At the r2SCAN+rVV10 level, TaSn3TeS5Se2 in Pm, no. 6 shows an atomic volume of 24.9 Å3/atom.
At the r2SCAN+rVV10 level, FePd2O6 in P-31m shows an atomic volume of 10.8 Å3/atom.
At the rSCAN level, ordered CdGeP0.5As1.5 in C2, no. 5 shows an atomic volume of 24.6 Å3/atom.
At the TM level, Ag3Pd2Sn in C2, no. 5 shows an atomic volume of 16.7 Å3/atom.
At the MACE-MPA-0 (machine-learned potential) level, ordered W0.625Mo0.375 in R32, no. 155 shows an atomic volume of 16.1 Å3/atom.
Measurements on Ti3Ir (Pm-3n) find a volume of 15.64 Å³/atom (diffraction). According to r2SCAN, Ti3Ir in Fm-3m has an atomic volume of 15.4 Å3/atom.
According to r2SCAN, Sn2AgAu3In2Bi2 in P3m1, no. 156 has an atomic volume of 28.3 Å3/atom.
According to HSE06, Ca2OS in Pmmn has an atomic volume of 19.3 Å3/atom.
According to r2SCAN, BaNi3Ga2 in P-1 has an atomic volume of 18.6 Å3/atom.
According to MS2, SnPb3 in I-42d, no. 122 has an atomic volume of 29.9 Å3/atom.
At the PBEsol level, Pd5SnAs2 in Immm, no. 71 shows an atomic volume of 16.6 Å3/atom.
According to PET-OMat-S (machine-learned potential), Zr3NbPd2 in P4/mmm, no. 123 has an atomic volume of 19.3 Å3/atom.
At the r2SCAN level, LuInO3 in Pnma, no. 62 shows an atomic volume of 12.6 Å3/atom.
According to r2SCAN, MgHfSb in Fmmm, no. 69 has an atomic volume of 23.0 Å3/atom.
According to PBEsol, Sr2B4SnPbS12 in P-1, no. 2 has an atomic volume of 22.6 Å3/atom.
According to PBEsol, NbRhPt3 in Cmcm, no. 63 has an atomic volume of 15.0 Å3/atom.
According to r2SCAN, ordered Mg0.5Cd0.5S0.5Se0.5 in Pmn2_1, no. 31 has an atomic volume of 25.6 Å3/atom.
According to PET-OMAD-S (machine-learned potential), Sr2Ag2Ga in C2/c has an atomic volume of 25.7 Å3/atom.
According to CHGNet 0.3.0 (machine-learned potential), V4MoPt5 in P4/mmm, no. 123 has an atomic volume of 14.6 Å3/atom.
At the PBEsol level, Ag2AlBS4 in C2, no. 5 (remark: doubtful: it relaxed to a cell whose proportions differ from the given one's by over 8%) shows an atomic volume of 18.1 Å3/atom.
At the PET-OMAD-S (machine-learned potential) level, ordered Ga0.5Al0.5P0.25Sb0.75 in Cm, no. 8 shows an atomic volume of 26.6 Å3/atom.
According to PBEsol, RuCo5Ni in R3m, no. 160 has an atomic volume of 10.9 Å3/atom.
At the r2SCAN+D3(BJ) level, NbSn2Te2S2Se2 in Cm, no. 8 shows an atomic volume of 27.2 Å3/atom.
Experimentally, MgMoO4 (C2/m) has a volume of 13.23 Å³/atom (293 K, diffraction). At the rVV10 level, MgMoO4 (magnesium molybdate) in C2/c, no. 15 shows an atomic volume of 12.1 Å3/atom.